Y2C (P-3m1) by DFT-r2SCAN => a 3.598 angstrom, c lattice constant 6.245 angstrom, ρ_calc 4.503 g/cm^3, mean nearest-neighbour distance 2.477 angstrom
SrZnO2 (Pnma) by DFT-r2SCAN => a 5.818 angstrom, lattice constant b 3.337 angstrom, c lattice constant 11.33 angstrom, ρ_calc 5.586 g/cm^3, mean nearest-neighbour distance 2.110 angstrom, average distance from Sr to its 7 nearest neighbors 2.606 angstrom; vs measured: a = 5.84, b = 3.35, c = 11.37 Å (diffraction, on the paper's own axes)